With DFT-PBE, we obtain for the neutral point defect Hᵢ in molybdenum ruthenium phosphide (MoRuP) (P31m, No. 157) (relative to the pure elements, supercell of 27 atoms) a formation energy E_f of 0.62 eV. Calculations on Pt₄O₄Se₃S (P3m1, No. 156) with HSE06@PBE yield a computed band gap of 0.67 eV. With DFT-PBEsol, we obtain for lutetium tantalum niobium oxide (Lu₂TaNbO₈) (P2, No. 3) a formation enthalpy of -3.28 eV/atom. Calculations on the point defect P_{Si} in ε-iron monosilicide (P doping level: 25%) with DFT-PBE yield a computed energy of the lowest unoccupied state relative to the highest occupied state of 0.000 eV. Calculations on the point defect I_{Se} in Na₃AsSe₃ (P2₁3, No. 198) (1/12 substitution) with DFT (LDA) yield a net spin magnetic moment per cell of 1 Bohr magnetons and a maximum site-projected spin moment of 0.237 Bohr magnetons. With WC, we obtain for the Fe-Ni-Zn compound Fe₂Ni₃Zn (P4/mmm, No. 123) (remark: doubtful: it includes the strain energy of another functional's geometry) a formation enthalpy of 0.00 eV/atom. Calculations on the point defect Mo_{Bi} in potassium bismuth niobium oxide (K₂BiNbO₆) (Fm3̄m, No. 225) (1/4 substitution) with DFT-r2SCAN yield a substitutional energy of -5.71 eV. Calculations on GeSiC₂ (R3m, No. 160) with DFT-PBEsol yield a computed Eg^dir of 2.622 eV. With PW91, we obtain for the (010) face of iridium nickel germanide (IrNiGe₂) (P2₁/m, No. 11) (d_slab = 5.4 Å) a surface energy σ of 1.64 J/m2. With DFT (LDA), we obtain for the neutral point defect Va_{Al} in vanadium aluminum carbide MAX phase (P6₃/mmc, No. 194) (periodic cell with 32 atoms) an electronic density of states near the Fermi level (within about 0.4 eV) of 0.642 states/eV per atom. Calculations on the (010) face of Co-Fe compound CoFe (Cmmm, No. 65) (d_slab = 4.0 Å) with PW91 yield a computed band gap of 0.00 eV. Experiment gives bulk CoFe (phase not stated) a band gap of 0 eV (metallic, no gap). With HSE06@PBE, we obtain for the (112̄0) face of cadmium zinc selenide (CdZnSe₂) (P3m1, No. 156) (d_slab = 8.3 Å) a computed Eg^dir of 2.662 eV. When bulk CdZnSe2 (alloy, F-43m) is measured, the band gap is 2.1 eV (experimental value quoted from Adachi's 2009 compilation).